Experiment gives CdS (P63mc) a volume of 25.12 Å³/atom (diffraction).
Q: What does DFT-PBE give for hexagonal CdS?
A: The cell volume per atom is 26.1 A^3/atom.

Q: What does PET-OMat-S (machine-learned potential) give for Cd4TeS3 (P-43m, #215)?
A: The cell volume per atom is 28.5 A^3/atom.

Q: What does DFT (LDA) give for TaGeC2 (P63mc)?
A: The N(E) within ~0.2 eV of EF is 0.315 states/eV per atom.

Task: estimate the DFT-PBEsol result for Pb4SeSTe2 (P2/m, #10).
Answer: CBM effective mass 0.12 m0

Task: estimate the LAK result for a (001) slab of KSbO2 (C2/c, #15) (9.2 Å film).
Answer: electron affinity χ 2.21 eV

Task: estimate the DFT-PBEsol result for the (100) surface of HfMoO5 (Pmn21) (5.7 Å film).
Answer: average distance from each atom to its closest neighbor 1.826 Å, slab thickness between the outermost nuclei 6.100 Å and smallest interatomic separation 1.682 Å

Q: What does DFT-PBE give for a (100) slab of HfZr5N6 (C2/m, #12) (6.9 Å film)?
A: The average distance from each atom to its closest neighbor is 2.231 Å, the slab thickness between the outermost nuclei is 4.795 Å and the smallest interatomic separation is 2.163 Å.

Q: What does DFT-PBE give for a (0001) slab of WMo3 (R-3m, #166) (5.5 Å film)?
A: The N(E) within ~0.2 eV of EF is 1.110 states/eV per atom.

Task: estimate the DFT-PBE result for Ge substituting for Sn in SnSi4C5 (R3m) (1 in 4).
Answer: cell parameter a 3.177 Å, c-axis lattice parameter 39.13 Å, mean dopant–neighbour distance over the 4 closest atoms 1.963 Å and atomic volume change ΔΩ/Ω0 -1.731 %

Experimentally, BiI3 (6-layer polytype, R-3) has a band gap of 2.8 eV (film, 1 layer, scanning tunnelling spectroscopy).
Task: estimate the HSE06+D3(BJ) result for a 2D form of rhombohedral BiI3 (2 layers).
Answer: computed band gap 3.14 eV

Task: estimate the PET-OMat-S (machine-learned potential) result for a (010) slab of ZrPtSi2 (Pmc21, #26) (13.8 Å film).
Answer: γ_surf 2.10 J/m²

Q: What does DFT-PBEsol give for a P dopant on a Se site (site 1 of 2) in Cd3Se2Te (P21, #4) (1 in 8)?
A: The ΔE_sub is 1.85 eV.

Q: What does MACE-MPA-0 (machine-learned potential) give for B12Ge2C (Cm, #8)?
A: The K0 is 130 GPa.

Task: estimate the PET-OMat-S (machine-learned potential) result for an Al dopant on a Hg site in Zn2HgSeTe2 (I-4m2, #119) (1 in 5).
Answer: ΔE_sub -0.39 eV

Q: What does DFT-PBEsol give for a (100) slab of Ti2CSi (Imm2, #44) (4.4 Å film)?
A: The average distance from each atom to its closest neighbor is 2.099 Å, the slab thickness between the outermost nuclei is 3.276 Å and the smallest interatomic separation is 1.924 Å.

Q: What does DFT (LDA) give for HfTaSi (Fmmm)?
A: The N(E) within ~0.2 eV of EF is 0.570 states/eV per atom.

Q: What does DFT (LDA) give for a (001) slab of naquite (FeSi) (4.4 Å film) (remark: doubtful)?
A: The work function φ is 4.94 eV.

Task: estimate the optB88-vdW result for a (11-20) slab of BaHfN2 (R3m, #160) (5.5 Å film).
Answer: E_vac − E_VBM 2.29 eV

Q: What does DFT-PBE give for a (11-20) slab of MgZn3S3Se (R3m, #160) (7.9 Å film)?
A: The electron affinity χ is 3.57 eV.

When ZnSe (F-43m) is measured, the band gap is 2.7 eV (p-type).
Task: estimate the AM05 result for a (110) slab of zinc-blende ZnSe (6.1 Å film).
Answer: computed minimum vertical band gap 2.200 eV

Q: What does DFT-PBEsol give for Co2NiSi6 (I4/mmm, #139)?
A: The E_form is -0.57 eV/atom.

Task: estimate the DFT-PBEsol result for neutral interstitial H in Ir3SnO8 (P2/m, #10) (24-atom cell, from the pure elements).
Answer: defect formation enthalpy ΔHf -0.06 eV

Task: estimate the DFT-PBE result for a neutral vacancy on the N sublattice in ZrN (P63/mmc, #194) (36-atom cell, N-rich) (remark: doubtful: it includes the strain energy of another functional's geometry).
Answer: defect formation enthalpy ΔHf 3.34 eV

Task: estimate the DFT-PBEsol result for Al3As2Sb (Imm2, #44).
Answer: E_form -0.31 eV/atom

Task: estimate the DFT (LDA) result for a Mg dopant on a Cr site in NaCrSe2 (R-3m, #166) (14.3% Mg).
Answer: total spin moment per cell 17.02 μ_B and maximum site-projected spin moment 2.747 μ_B

Task: estimate the SevenNet-0 (machine-learned potential) result for CoNi3Si8 (Pmmm, #47).
Answer: cell volume per atom 13.3 A^3/atom

Task: estimate the DFT-PBEsol result for Ga5AlP3As3 (Pm, #6).
Answer: K0 77 GPa

Task: estimate the DFT-PBE result for InGaSeTe (C2, #5).
Answer: CBM effective mass 0.56 m0

Task: estimate the HSE06@PBE result for the (11-20) surface of Cd2SSe (R3m) (8.4 Å film).
Answer: computed minimum vertical band gap 2.355 eV

Q: What does DFT-PBE give for a (100) slab of CsLiTeO4 (I-4, #82) (15.1 Å film)?
A: The E_vac − E_VBM is 6.74 eV.

Task: estimate the DFT-PBEsol result for a (0001) slab of hcp Li (5.0 Å film).
Answer: N(E) within ~0.2 eV of EF 0.541 states/eV per atom

Experimentally, MnSi (P213) has a volume of 11.82 Å³/atom (diffraction).
Task: estimate the PET-OMat-S (machine-learned potential) result for B20 MnSi.
Answer: cell volume per atom 11.6 A^3/atom